DFT results

| Crystal | Space group | System | Method | Remark | Result | experiment |
|---|---|---|---|---|---|---|
| Sr2PbTiO6 | P4/mmm | - | LDA | - | volume 13.3 Å³/atom | - |
| ordered W0.5Mo0.5N | P3m1 | +2.4% biaxial strain in the (0001) plane | PET-MAD-S 1.6 (machine-learned potential) | - | volume 12.2 Å³/atom | - |
| Al5PAs4 | R3m | +1% biaxial strain in the (0001) plane, other dimensions held | vdW-DF-cx | - | mean electron mass 0.33 m_e | - |
| CdTe | P63/mmc | - | PET-OMat-S (machine-learned potential) | doubtful: it includes the strain energy of another functional's geometry | energy of formation -0.24 eV/atom | CdTe (F-43m): formation enthalpy -101 kJ/mol (metal solution calorimetry) |